| Compound | Symmetry | Case | Functional | Result | measured |
|---|---|---|---|---|---|
| Ti4MoRu3 | P4/mmm, #123 | - | PET-OMat-S (machine-learned potential) | shear modulus (Hill average) 81.06 GPa; Young's modulus (Hill average) 214.0 GPa; elastic constant C11 345.5 GPa; elastic constant C12 132.3 GPa; elastic constant C13 121.8 GPa; elastic constant C33 340.0 GPa | - |
| CrCoGe | P6_3/mmc, #194 | - | PET-OMat-S (machine-learned potential) | volume 12.2 Å³/atom | volume 12.43 Å³/atom (300 K, diffraction) |
| CoPt3Ni4 | Imm2, #44 | (100) biaxial strain, ε = -1% | PBEsol | lattice constant a 3.635 Å; lattice constant b 3.672 Å; lattice constant c 14.62 Å; density 14.95 g/cm³; mean distance to the nearest neighbour 2.535 Å; shortest distance from Pt to its first shell of neighbours 2.516 Å | - |
| TaNbS4 | P2/m, #10 | - | LDA | density of states within about 0.2 eV of the Fermi level 0.490 states/eV per atom | - |